Computed values

rhombohedral RuIrSi4 [R-3m, rhombohedral] / MACE-MPA-0 (machine-learned potential) (remark: doubtful: it relaxed to a cell whose proportions differ from the given one's by over 8%) / cell volume per atom: 15.5 A^3/atom
rhombohedral Ga7As2Sb5 [R3m, rhombohedral] / DFT-LDA / cell volume per atom: 26.2 A^3/atom
Cu4InAu3Sn4 [P4mm] / GGA-PBE / cell volume per atom: 19.5 A^3/atom
orthorhombic Pb2ZrSnO6 [Amm2, orthorhombic], biaxial ε_∥ = -1%, (100) plane / r2SCAN meta-GGA / hole eff. mass (directional harmonic avg.): 0.681 m_e / E_strain: 2.829 meV/atom / avg. in-plane stress (+ = tension): -2.910 GPa
orthorhombic Ga3PAsSb [Imm2, orthorhombic] / revPBE+D3(BJ) (remark: without LO-TO splitting) / highest Γ-point phonon frequency: 344 cm-1
tetragonal CaTiO3 [P4mm, tetragonal] / GW (G0W0 from LDA) / calculated VBM–CBM gap: 4.09 eV; vs experimental value: CaTiO3 (Pnma): band gap 3.5 eV (approximate value)
cubic Ba2LaTaO6 [Fm-3m, cubic] / GGA-PBEsol / mass per unit volume: 7.061 g cm⁻³ / mean nearest-neighbor separation: 2.241 angstrom / a-axis length: 8.660 angstrom / ⟨d_NN⟩ (La site, 6-fold coordination): 2.338 angstrom
monoclinic Mg4TeSSe2 [Pm, monoclinic] / AM05 / effective mass of electrons: 0.22 m_e
rhombohedral Y4GaN5 [R-3m, rhombohedral] / MACE-MPA-0 (machine-learned potential) (remark: without LO-TO splitting) / highest Γ-point phonon frequency: 555 cm-1
hexagonal TiCrNi2C2 [P-62m, hexagonal] / GGA-PBE / maximum local spin moment: 0.930 μB
tetragonal YPaO4 [I4_1/amd, tetragonal] / MACE-MPA-0+D3(BJ) (machine-learned potential) / ΔH_f: -3.96 eV atom⁻¹
Ta2Nb2Si3Ge [Pm], -0.75% biaxial strain in the (001) plane / GGA-PBEsol / cell volume per atom: 15.8 A^3/atom
tetragonal Cs2HgO2 [I4/mmm, tetragonal], biaxial ε_∥ = +2%, (001) plane / PET-MAD-S 1.6 (machine-learned potential) / E_strain: 2.133 meV/atom / avg. in-plane stress (+ = tension): 0.585 GPa
Hf4AlC3 [P63/mmc], on the lattice of Nb4AlC3 / GGA-PBE / mean nearest-neighbor separation: 2.277 angstrom / mean radius of the first coordination shell around the hafnium site: 2.230 angstrom
trigonal SnSi5C6 [P3m1, trigonal] / optB86b-vdW / hole eff. mass (directional harmonic avg.): 0.622 m_e
tetragonal ordered ZnSe0.8Te0.2 [I-4m2, tetragonal], biaxial ε_∥ = -2%, (100) plane / Stillinger-Weber (force field) / E_strain: 7.779 meV/atom / avg. in-plane stress (+ = tension): -2.633 GPa
tetragonal Hf3SnO8 [I-42m, tetragonal] / GGA-PBE / effective mass of electrons: 0.70 m_e
L10 NiFe / GGA-PBEsol / cell volume per atom: 10.8 A^3/atom; vs experimental value: volume 11.49 Å³/atom (diffraction)
monoclinic Mg5In2 [C2/m, monoclinic], biaxial ε_∥ = +1%, (100) plane / PET-MAD-S 1.6 (machine-learned potential) (remark: doubtful) / E_strain: 1.102 meV/atom / avg. in-plane stress (+ = tension): 0.772 GPa
hexagonal Li2SeO [P-6m2, hexagonal] / GGA-PBE / cell volume per atom: 14.1 A^3/atom
VTe2, 2D sheet / RPBE / electron affinity (EA): 4.67 eV
tetragonal Cs2AuInCl6 [P4/mmm, tetragonal] / GGA-PBEsol / cell volume per atom: 28.5 A^3/atom
orthorhombic YNbCoAu [Amm2, orthorhombic], P = 6 GPa / r2SCAN meta-GGA / a-axis length: 4.057 angstrom / unit cell dimension b: 3.291 angstrom / lattice parameter c: 10.73 angstrom / mass per unit volume: 10.14 g cm⁻³ / mean nearest-neighbor separation: 2.630 angstrom
PtPdGeSi [Pmn21], +1% uniaxial strain along [001] / GGA-PBE / cell volume per atom: 16.0 A^3/atom
monoclinic ZrTiNb4N6 [C2, monoclinic], P = 6 GPa / WC / density of states within about 0.4 eV of the Fermi energy: 0.374 states/eV per atom
Cu2O [Pn-3m] / AM05 / calculated minimum direct band gap: 0.552 eV; vs experimental value: band gap 2.0 eV (0 K)
TlCuAl2O4 [P-6m2] / SevenNet-l3i5 (machine-learned potential) / lowest q = 0 optical phonon frequency ν_opt (minus sign if imaginary): 27.71 cm-1
HfZrN2 [P-6m2], +1.6% uniaxial strain along [1-100] / PET-OMat-S (machine-learned potential) / E_strain: 3.576 meV/atom / σ (uniaxial, tension positive): 6.049 GPa
tetragonal SrSc2ZrO6 [I-42m, tetragonal] / SevenNet-l3i5 (machine-learned potential) / cell volume per atom: 12.8 A^3/atom
wurtzite CdO / GGA-PBE / lowest q = 0 optical phonon frequency ν_opt (minus sign if imaginary): 55.51 cm-1
trigonal Cr5P4I4 [P3m1, trigonal], (0001) biaxial strain, ε_∥ = +3%, ε_⊥ = 0 / GGA-PBEsol / density of states within about 0.4 eV of the Fermi energy: 0.322 states/eV per atom / spin polarisation of the electronic states near the Fermi level: 46.02 % / maximum local spin moment: 2.607 μB / E_strain: 15.96 meV/atom / avg. in-plane stress (+ = tension): 3.757 GPa
trigonal Li2ZrN2 [P-3m1, trigonal] / GGA-PBE / ε(0): 39.8